Simulation summary

## rhombohedral Ba<sub>2</sub>BiBr in R-3m, no. 166
DFT-PBEsol results
incompressibility: 22 GPa

## zinc-blende CTi
DFT-r2SCAN results
incompressibility: 173 GPa
measured: CTi (Fm-3m): bulk modulus = 241 GPa (single crystal, 298 K)

## Al3PAsSb in P3m1
PET-OMat-S (machine-learned potential) results
incompressibility: 62 GPa

## tetragonal Cu<sub>3</sub>Zr<sub>5</sub> in P4/mmm, no. 123
MACE-MPA-0 (machine-learned potential) results
incompressibility: 105 GPa

## Nb4Ag3 in P6/mmm
DFT-r2SCAN results
incompressibility: 163 GPa

## monoclinic ordered KAl<sub>0.5</sub>Ga<sub>0.5</sub>S<sub>2</sub> in C2, no. 5
DFT-r2SCAN results
incompressibility: 17 GPa

## Sc4ZrHg in P4/mmm
DFT-HSE06 results
incompressibility: 56 GPa

## orthorhombic GeHf<sub>2</sub>NbSi<sub>2</sub> in Cmmm, no. 65
DFT-PBEsol results
incompressibility: 141 GPa

## orthorhombic HfN<sub>2</sub>Ti<sub>2</sub> in Immm, no. 71
DFT-r2SCAN results
incompressibility: 213 GPa

## monoclinic BaO<sub>9</sub>Si<sub>4</sub> in C2, no. 5
HISS results
incompressibility: 166 GPa

## trigonal AsClTe in P3m1, no. 156
rev-vdW-DF2 results
incompressibility: 32 GPa

## rhombohedral MoS<sub>2</sub> in R-3m, no. 166, on the lattice of NbS2
r2SCAN+D3(BJ) results
incompressibility: 29 GPa
measured: unstrained MoS2 (P63/mmc): bulk modulus = 53.4 GPa (powder, energy-dispersive synchrotron XRD in a diamond anvil cell)

## trigonal Cl<sub>6</sub>NaSbSr in P312, no. 149
BLYP results
incompressibility: 22 GPa

## tetragonal MnNi<sub>3</sub>Pd<sub>3</sub>Pt in P-4m2, no. 115
PET-OMat-S (machine-learned potential) results
incompressibility: 168 GPa

## Ta3Ag in Pm-3n
PET-MAD-S 1.6 (machine-learned potential) results
incompressibility: 174 GPa

## cubic NiP<sub>2</sub>
DFT-PBEsol results
incompressibility: 165 GPa